PBE run on PbFe2TiO6 (space group R3) finished: heat of formation = -1.70 eV per atom
MACE-MPA-0 (machine-learned potential) run on CsAuBr2Cl (space group Cm) finished: volume per atom = 36.4 Å^3/atom
PET-MAD-S 1.6 (machine-learned potential) run on TiAl2N3 (space group Cmcm) finished: volume per atom = 10.3 Å^3/atom
rVV10 run on CdNiCl4 (space group C2/m), +1.2% uniaxial strain along [010] (remark: without LO-TO splitting) finished: highest-frequency Γ mode without LO–TO splitting = 241 1/cm
PBE run on MnNiCo2 (space group P4mm) finished: volume per atom = 10.8 Å^3/atom
GFN1-xTB (tight binding) run on SnSi4Ge5 (space group I-4), +1% uniaxial strain along [100] finished: hole effective mass (harmonic mean over directions) = 0.166 m₀, E_strained − E_unstrained = 0.590 meV/atom, uniaxial stress σ (positive in tension) = 0.791 GPa
revTPSS run on Si₅C₄Sn (space group R3m, No. 160) finished: computed E_gap = 0.00 eV
LDA run on TiMo₃Al₂C₂ (space group P3m1, No. 156) finished: computed E_gap = 0.00 eV
PBEsol run on Y₂GaAlO₆ (space group P-6m2, No. 187) finished: total (electronic + ionic) dielectric constant = 18.6
r2SCAN run on CsCl-type tin telluride finished: volume per atom = 29.4 Å^3/atom [measured: SnTe (Fm-3m): volume 31.55 Å³/atom (diffraction)]
PBE+rVV10L run on Mn₃RhN (space group Pm-3m, No. 221), external pressure of 3 GPa finished: near-Fermi-level density of states (DOS, window half-width ≈ 0.2 eV) = 1.347 states/eV per atom
PBEsol run on CdPO3 (space group R3), -1.2% uniaxial strain along [0001] finished: E_strained − E_unstrained = 0.358 meV/atom, uniaxial stress σ (positive in tension) = -0.473 GPa
MS2 run on WSeTe (space group P-6m2, No. 187) (remark: doubtful: it includes the strain energy of another functional's geometry) finished: heat of formation = -0.31 eV per atom
LDA run on GeBiSbTe₄, 2D slab, in-plane uniaxial ε = +1%, ⊥ shortest lattice translation finished: computed min. direct gap = 0.501 eV
revTPSS run on RuCoNiSi₆ (space group P3m1, No. 156) finished: near-Fermi-level density of states (DOS, window half-width ≈ 0.2 eV) = 0.346 states/eV per atom
PBEsol run on FeCo₂NiB₂ (space group Cm, No. 8) finished: density = 8.287 g/cm3, average nearest-neighbour interatomic distance = 2.102 Å, lattice parameter a = 6.928 Å, unit-cell parameter b = 4.173 Å, cell parameter along the c axis = 4.938 Å, conventional unit cell angle β = 134.5 degrees
PBE run on ScGa₂AlN₄ (space group P3m1, No. 156) finished: hole effective mass (harmonic mean over directions) = 0.574 m₀, polycrystalline shear modulus in the Voigt-Reuss-Hill approximation = 74.54 GPa, E_VRH = 194.0 GPa, elastic stiffness coefficient c11 = 289.1 GPa, elastic stiffness coefficient c12 = 105.2 GPa
PBEsol run on Fe3Co (space group P4/mmm) finished: lattice parameter a = 3.967 Å, cell parameter along the c axis = 2.789 Å, density = 8.566 g/cm3, average nearest-neighbour interatomic distance = 2.425 Å
vdW-DF run on Zr₂N₂O (space group I4/mmm, No. 139) (remark: doubtful) finished: conduction-band effective mass = 0.37 m₀
r2SCAN run on GeSiO₄ (space group Cc, No. 9), ε_biax = +2% in the (100) plane, all other strains zero (remark: doubtful) finished: hole effective mass (harmonic mean over directions) = 7.610 m₀
PBE run on PtNi₃ (space group C2/m, No. 12), +1% [010] uniaxial strain finished: near-Fermi-level density of states (DOS, window half-width ≈ 0.2 eV) = 1.633 states/eV per atom, DOS spin polarization near E_F = -68.81 %, largest local magnetic moment (spin contribution) = 0.700 μB, E_strained − E_unstrained = 0.681 meV/atom, uniaxial stress σ (positive in tension) = 1.849 GPa
LDA run on Mg₂SSe (space group R3m, No. 160) finished: volume per atom = 23.6 Å^3/atom
PET-OMat-S (machine-learned potential) run on WTeO₆ (space group P4/mmm, No. 123) finished: polycrystalline shear modulus in the Voigt-Reuss-Hill approximation = 131.2 GPa, E_VRH = 317.4 GPa, elastic stiffness coefficient c11 = 562.1 GPa, elastic stiffness coefficient c12 = -4.69 GPa, elastic stiffness coefficient c13 = -2.34 GPa, elastic stiffness coefficient c33 = 533.2 GPa
PBEsol run on Co₄GeSi₃ (space group R3, No. 146), (10-10) biaxial strain, ε = -3.6% finished: volume per atom = 10.5 Å^3/atom
PBE run on MgSc₆HfO₁₂ (space group C2, No. 5), (001) biaxial strain, ε = -1% finished: lattice parameter a = 11.59 Å, unit-cell parameter b = 9.071 Å, cell parameter along the c axis = 5.843 Å, density = 3.913 g/cm3, average nearest-neighbour interatomic distance = 1.989 Å, minimum first-shell distance around Mg = 2.122 Å
PBE run on MgZn₆O₇ (space group Imm2, No. 44), ε_biax = +3% in the (001) plane, all other strains zero finished: hole effective mass (harmonic mean over directions) = 0.483 m₀, E_strained − E_unstrained = 16.94 meV/atom, avg. in-plane stress (+ = tension) = 7.103 GPa
r2SCAN run on Cu₂ScGaO₄ (space group P-3m1, No. 164) finished: polycrystalline shear modulus in the Voigt-Reuss-Hill approximation = 53.30 GPa, E_VRH = 143.7 GPa, elastic stiffness coefficient c11 = 225.4 GPa, elastic stiffness coefficient c12 = 83.47 GPa, elastic stiffness coefficient c13 = 107.4 GPa
PBEsol run on V₆CN₂ (space group P312, No. 149) finished: density = 6.138 g/cm3, average nearest-neighbour interatomic distance = 1.981 Å, lattice parameter a = 4.902 Å, cell parameter along the c axis = 4.494 Å, avg. NN distance at the V site (3 neighbors) = 1.988 Å
GFN1-xTB (tight binding) run on NbMoS₄ (space group P-6m2, No. 187), ε = +1.5% along [11-20], all other strain components zero finished: near-Fermi-level density of states (DOS, window half-width ≈ 0.2 eV) = 0.754 states/eV per atom, E_strained − E_unstrained = 1.632 meV/atom, uniaxial stress σ (positive in tension) = 1.860 GPa
PET-OMat-S (machine-learned potential) run on Cr₂MnFe (space group P4/mmm, No. 123) finished: lowest q = 0 optical phonon frequency ν_opt (minus sign if imaginary) = 119.3 1/cm
PBE run on TiSO5 (space group Pnma), -1.6% biaxial strain in the (100) plane finished: E_strained − E_unstrained = 4.122 meV/atom, avg. in-plane stress (+ = tension) = -2.698 GPa
GW (G0W0 from LDA) run on cubic strontium titanate, (111) biaxial strain, ε = +2% finished: computed min. direct gap = 3.398 eV [measured: unstrained SrTiO3 (cubic perovskite, Pm-3m): smallest direct gap 3.75 eV]